formula	space group	system	functional	remark	maximum zone-center phonon frequency (no LO-TO splitting) [1/cm]	measured
hexagonal titanium telluride (TiTe<sub>2</sub>)	#194	-	r²SCAN+rVV10	without LO-TO splitting	279	-
BaNbP2O8	C2/m	-	PBEsol	without LO-TO splitting	1155	-
δ-WN	P-6m2	+2% biaxial strain in the (10-10) plane	PBEsol	without LO-TO splitting	452	-
tetragonal tantalum nickel silicide (TaNi<sub>2</sub>Si<sub>3</sub>)	#115	-	SevenNet-l3i5 (machine-learned potential)	without LO-TO splitting	403	-
hexagonal BBr<sub>3</sub>	#176	P = 4 GPa	rVV10	without LO-TO splitting	765	-
monoclinic Sn<sub>2</sub>Hg<sub>2</sub>As<sub>3</sub>Sb	#5	-	PBEsol	without LO-TO splitting	216	-
rhombohedral beryllium cadmium zinc telluride (BeCd<sub>2</sub>ZnTe<sub>4</sub>)	#160	+3% (0001) biaxial strain	HSE06	without LO-TO splitting	472	-
thortveitite (Sc<sub>2</sub>Si<sub>2</sub>O<sub>7</sub>)	#12	P = 12 GPa	r2SCAN	without LO-TO splitting	1215	-
MgBe2SeS2	Cc	-2.4% uniaxial strain along [001]	HSE06	without LO-TO splitting	569	-
Mg2Cd2SSe3	P3m1	+1% biaxial strain in the (11-20) plane	PBEsol	without LO-TO splitting	345	-
monoclinic PbSnZn<sub>2</sub>Mg<sub>2</sub>O<sub>8</sub>	#12	-	r2SCAN	without LO-TO splitting	627	-
BiSe2S3F	P1	-	PET-MAD-S 1.6+D3(BJ) (machine-learned potential)	without LO-TO splitting	461	-
Lu2AsBi	R-3m	+1.2% biaxial strain in the (0001) plane	CHGNet 0.3.0 (machine-learned potential)	without LO-TO splitting	139	-
trigonal barium magnesium oxide (BaMgO<sub>2</sub>)	#152	-	vdW-DF3-opt1	without LO-TO splitting	633	-
Heusler AlRu<sub>2</sub>Ta	-	-	BLYP	without LO-TO splitting	263	-
Ca8Pd3Au	P422	-	MACE-MPA-0 (machine-learned potential)	without LO-TO splitting	184	-
tetragonal indium aluminum arsenide (In<sub>2</sub>Al<sub>3</sub>As<sub>5</sub>)	#119	P = 1 GPa	HSE06	without LO-TO splitting	383	-
trigonal ScK<sub>2</sub>CsP<sub>2</sub>O<sub>8</sub>	#164	-	r2SCAN	without LO-TO splitting	1161	-
tetragonal MgPd<sub>2</sub>Ga intermetallic	#123	-	r2SCAN	doubtful: it relaxed to a cell whose proportions differ from the given one's by over 8%; without LO-TO splitting	285	-
Mo8SiGe3	P422	-	r2SCAN	without LO-TO splitting	416	-
Hf4NiSi	I422	-	MACE-MPA-0 (machine-learned potential)	without LO-TO splitting	264	-
CuPO2	I-42d	on the lattice of CuBO2	PBEsol	without LO-TO splitting	672	-
cubic scandium rhodium telluride (ScRhTe)	#216	+2.25% (001) biaxial strain	r2SCAN	without LO-TO splitting	232	-
hexagonal diamond Si	#194	+4.5% [1-100]/[0001] shear strain	modified Tersoff (force field)	without LO-TO splitting	625	unstrained Si (4-layer polytype, P63/mmc): highest zone-centre phonon = 516 cm⁻¹ (powder, Raman at room temperature)
rutile GeO<sub>2</sub>	-	-1% uniaxial deformation along [110]	LDA	without LO-TO splitting	854	unstrained GeO2 (rutile-type, P42/mnm): highest zone-centre phonon = 873 cm⁻¹ (300 K, micro-Raman spectroscopy)
Al2Te2ClBr	Cm	-	PBEsol+D3(BJ)-ATM	without LO-TO splitting	508	-
MgTiO3	Cmc21	-	PBEsol	without LO-TO splitting	735	MgTiO3 (R-3): highest zone-centre phonon = 714 cm⁻¹ (powder, 293 K, Raman spectroscopy)
TiZrMo2Si2	I4mm	on the lattice of TiZrTa2Si2	r2SCAN	without LO-TO splitting	349	-
tetragonal strontium copper oxide (SrCu<sub>2</sub>O<sub>2</sub>)	#141	-1.6% uniaxial deformation along [110]	r²SCAN+D4	without LO-TO splitting	614	-
cubic MgRuPdIn intermetallic	#216	-	PBEsol	without LO-TO splitting	279	-
orthorhombic Pd<sub>2</sub>Al intermetallic	#36	-	PBEsol	without LO-TO splitting	335	-
hexagonal zirconium ruthenium silicide (ZrRu<sub>3</sub>Si<sub>2</sub>)	#191	-	HSE06	without LO-TO splitting	490	-